{"formula": "BaSO4", "sg": "Pnma", "xc": "r²SCAN+D3", "isotropic shear modulus [GPa]": 21.9, "isotropic Young's modulus [GPa]": 58.7, "isotropic Poisson's ratio": 0.341, "elastic constant C11 [GPa]": 102, "elastic constant C12 [GPa]": 55.7, "elastic constant C13 [GPa]": 35.7, "measured": "shear modulus = 22.3 GPa (barite), Young's modulus = 57.8 GPa (barite, polycrystal, natural massive barite), Poisson's ratio = 0.32 (barite)"}
{"formula": "triclinic WCuO4", "sg": "P-1", "xc": "rVV10", "isotropic shear modulus [GPa]": 51.5, "isotropic Young's modulus [GPa]": 133, "isotropic Poisson's ratio": 0.295, "elastic constant C11 [GPa]": 170, "elastic constant C12 [GPa]": 99.9, "elastic constant C13 [GPa]": 96.7}
{"formula": "pyrochlore Y2Ti2O7", "sg": "Fd-3m", "xc": "r²SCAN+D3", "isotropic shear modulus [GPa]": 113, "isotropic Young's modulus [GPa]": 286, "isotropic Poisson's ratio": 0.270, "elastic constant C11 [GPa]": 368, "elastic constant C12 [GPa]": 127, "elastic constant C13 [GPa]": 127, "measured": "C11 = 329.5 GPa (single crystal, resonant ultrasound spectroscopy)"}
{"formula": "olivine Mg2SiO4", "xc": "HSEsol", "isotropic shear modulus [GPa]": 84.6, "isotropic Young's modulus [GPa]": 210, "isotropic Poisson's ratio": 0.241, "elastic constant C11 [GPa]": 208, "elastic constant C12 [GPa]": 75.8, "elastic constant C13 [GPa]": 72.6, "measured": "shear modulus = 80.5 GPa (forsterite), Young's modulus = 201 GPa (orthorhombic, polycrystal, 293 K, isotropic average from single-crystal data), Poisson's ratio = 0.24 (olivine, single crystal, 298 K, Hill average from single-crystal elastic constants, ultrasonic pulse)"}
{"formula": "C54-TiSi2", "xc": "rVV10", "isotropic shear modulus [GPa]": 111, "isotropic Young's modulus [GPa]": 262, "isotropic Poisson's ratio": 0.180, "elastic constant C11 [GPa]": 305, "elastic constant C12 [GPa]": 21.8, "elastic constant C13 [GPa]": 79.1, "measured": "shear modulus = 115 GPa, Young's modulus = 255.6 GPa (orthorhombic), Poisson's ratio = 0.24"}
{"formula": "V", "sg": "Im-3m", "xc": "LDA", "isotropic shear modulus [GPa]": 27.7, "isotropic Young's modulus [GPa]": 79.6, "isotropic Poisson's ratio": 0.437, "elastic constant C11 [GPa]": 315, "elastic constant C12 [GPa]": 158, "elastic constant C13 [GPa]": 158, "measured": "shear modulus = 46.8 GPa (bcc), Young's modulus = 130 GPa (bcc), Poisson's ratio = 0.365 (isotropic mean value), C11 = 228 GPa (single crystal, 300 K), C12 = 118.7 GPa (single crystal, 298 K, adiabatic)"}
{"formula": "CoPt3", "sg": "Pm-3m", "xc": "HSEsol", "isotropic shear modulus [GPa]": 99.5, "isotropic Young's modulus [GPa]": 264, "isotropic Poisson's ratio": 0.326, "elastic constant C11 [GPa]": 343, "elastic constant C12 [GPa]": 206, "elastic constant C13 [GPa]": 206, "measured": "C11 = 297 GPa (L12 ordered (Cu3Au type), single crystal, 300 K, inelastic neutron scattering)"}
{"formula": "NdScO3", "sg": "Pnma", "xc": "optB86b-vdW", "isotropic shear modulus [GPa]": 85.2, "isotropic Young's modulus [GPa]": 219, "isotropic Poisson's ratio": 0.285, "elastic constant C11 [GPa]": 278, "elastic constant C12 [GPa]": 112, "elastic constant C13 [GPa]": 129}
{"formula": "cubic Fe5Y3O12", "sg": "Ia-3d", "xc": "PBE+D3", "isotropic shear modulus [GPa]": 67.0, "isotropic Young's modulus [GPa]": 175, "isotropic Poisson's ratio": 0.308, "elastic constant C11 [GPa]": 241, "elastic constant C12 [GPa]": 107, "elastic constant C13 [GPa]": 107, "measured": "shear modulus = 78.33 GPa (garnet, 293 K, Hill average of single-crystal elastic constants, ultrasonic pulse), Young's modulus = 200.5 GPa (polycrystal, 295 K), Poisson's ratio = 0.29, C11 = 268 GPa (298 K, ultrasonic velocities), C12 = 107.7 GPa (single crystal)"}
{"formula": "cubic perovskite MnKF3", "xc": "PBE0", "isotropic shear modulus [GPa]": 30.4, "isotropic Young's modulus [GPa]": 79.2, "isotropic Poisson's ratio": 0.301, "elastic constant C11 [GPa]": 119, "elastic constant C12 [GPa]": 39.9, "elastic constant C13 [GPa]": 39.9, "measured": "shear modulus = 30.96 GPa (cubic perovskite, 298 K, Hill average of single-crystal elastic constants, ultrasonic pulse), Poisson's ratio = 0.294 (cubic perovskite, 298 K, Hill average of single-crystal elastic constants, ultrasonic pulse), C11 = 114.6 GPa (cubic, single crystal, Brillouin scattering), C12 = 39.7 GPa (perovskite, 293 K, sound velocity)"}
{"formula": "δ-AlO2H", "sg": "Pmn21", "xc": "rVV10", "isotropic shear modulus [GPa]": 127, "isotropic Young's modulus [GPa]": 299, "isotropic Poisson's ratio": 0.177, "elastic constant C11 [GPa]": 392, "elastic constant C12 [GPa]": 70.9, "elastic constant C13 [GPa]": 99.7, "measured": "shear modulus = 145.2 GPa (single crystal, Brillouin scattering)"}
{"formula": "ZrW2O8", "sg": "P213", "xc": "PBE+D3", "remark": "D3 may have made this false", "isotropic shear modulus [GPa]": 30.0, "isotropic Young's modulus [GPa]": 80.9, "isotropic Poisson's ratio": 0.350, "elastic constant C11 [GPa]": 140, "elastic constant C12 [GPa]": 65.0, "elastic constant C13 [GPa]": 65.0, "measured": "C11 = 128.4 GPa (alpha, cubic, 300 K, resonant ultrasound), C12 = 75.5 GPa (0 K, resonant ultrasound)"}